Calculated properties

Task: estimate the revPBE0 result for Sr2GeO4 (P21/m).
Answer: calculated band gap 6.10 eV

Q: What does r2SCAN give for NbCu2 (P6/mmm) (at 12 GPa)?
A: The calculated band gap is 0.00 eV.

Q: What does TASK give for InAl3As4 (P3m1)?
A: The calculated band gap is 2.21 eV.

Q: What does GW (G₀W₀@HSE06) give for NbRhSn (F-43m) (+1.5% uniaxial strain along [111])?
A: The calculated band gap is 1.01 eV.

Task: estimate the r²SCANh result for BaSiS3 (C2/m).
Answer: calculated band gap 3.90 eV

As measured, SnS2 (2H polytype, hexagonal layered, P-3m1) has a band gap of 2.25 eV (single crystal, 300 K, FTIR optical absorption).
Task: estimate the HSE06+D3(BJ) result for SnS2 (R-3m).
Answer: calculated band gap 2.16 eV

Q: What does HSE06 give for La5Te (P4/mmm) (on the lattice of Y5Te)?
A: The calculated band gap is 0.00 eV.

Q: What does LDA give for Ta3Mo2 (R-3m)?
A: The calculated band gap is 0.00 eV.

Task: estimate the PBEsol result for Y4AsTe3 (Cmmm).
Answer: calculated band gap 0.00 eV

Task: estimate the HSE06 result for ordered Sc0.25In0.25Al0.5N (C2/m) (-0.8% biaxial strain in the (100) plane).
Answer: calculated band gap 3.15 eV

Task: estimate the HSE06 result for AuAs (I4/mmm).
Answer: calculated band gap 0.00 eV

Experimentally, MgGa2Se4 (R-3m) has a band gap of 2.2 eV (290 K, optical absorption).
Task: estimate the r²SCAN+D3(BJ) result for MgGa2Se4 (R-3m).
Answer: calculated band gap 0.83 eV